DFT results

the barium platinum oxide Ba3PtO4 (I4/mmm, #139) (-0.5% biaxial strain in the (001) plane) was studied in DFT (PBEsol), where its average volume per atom equals 17.5 Å3/atom.
Cs2ZnPo2 (P-1, #2) was studied in hybrid DFT (HSE06), where its computed VBM–CBM gap equals 1.89 eV.
intermetallic Ru2InSn (P4/mmm, #123) was studied in DFT (PBEsol), where its average volume per atom equals 16.1 Å3/atom.
Within PET-MAD-S 1.6 (machine-learned potential), Zr3TaCN3 (Amm2, #38) is found to have a lowest zone-center optical phonon frequency (negative if imaginary) of 104.5 cm⁻¹.
the barium indium nitride BaInN (P4/nmm, #129) was studied in TM, where its average volume per atom equals 23.3 Å3/atom.
YHSeS (Pm, #6) was studied in r²SCAN+rVV10, where its mixing energy relative to YHSe2 and YHS2 in the Pmn21 structure equals 9.035 meV/atom.
Within HISS, Mg3Hg3S4Te2 (P3m1) is found to have a computed minimum vertical band gap of 0.865 eV and an orientationally averaged effective hole mass (harmonic average) of 0.456 m₀.
Hg2Mg2S3Se (Pmm2) was studied in hybrid DFT (HSE06), where its computed minimum vertical band gap equals 1.758 eV.
Within hybrid DFT (HSE06), intermetallic Ba2Cu3Al (Cm, #8) (remark: doubtful: it includes the strain energy of another functional's geometry) is found to have an E_form of -0.01 eV atom⁻¹.
Within DFT (r2SCAN), BaCa2P2 (P-3m1) (+3% uniaxial strain along [11-20], other dimensions held) is found to have a computed VBM–CBM gap of 1.78 eV.
Within optB86b-vdW+SOC, γ′-Ni3Al (Pm-3m) is found to have a D(E) averaged from about 0.2 eV below to about 0.2 eV above EF of 0.924 states/eV per atom, a largest atomic spin magnetic moment of 0.234 Bohr magnetons and a largest orbital moment magnitude on any atom of 0.014 Bohr magnetons. As measured, it has an ordered moment of 0.075 μB (cubic Cu3Au type (L1_2), for Ni, magnetisation).
Within SCAN+rVV10, intermetallic Pd3Pt5In4 (P-1, #2) (remark: doubtful: it includes the strain energy of another functional's geometry) is found to have an E_form of -0.51 eV atom⁻¹.
Within TPSSh, LaAuTe2 (Pnnm) is found to have a computed minimum vertical band gap of 2.097 eV.
Within r²SCAN+D3(BJ), the hafnium niobium sulfide HfNb3S8 (C2/m, #12) is found to have a mass density of 4.939 g/cm^3, a mean nearest-neighbour distance of 2.483 angstrom, a lattice parameter along the a axis of 11.78 angstrom, a unit-cell parameter b of 6.858 angstrom, a unit cell dimension c of 8.364 angstrom and a β (conventional cell) of 134.7 deg.
Zr2PbGeS6Se2 (Cm) (at 3 GPa) was studied in PBEsol0, where its computed VBM–CBM gap equals 1.48 eV.
Within hybrid DFT (HSE06), the yttrium niobium vanadium oxide Y2NbVO8 (I-4, #82) (remark: doubtful: it includes the strain energy of another functional's geometry) is found to have a mixing energy relative to YNbO4 and YVO4 in the I41/a structure of 6.144 meV/atom.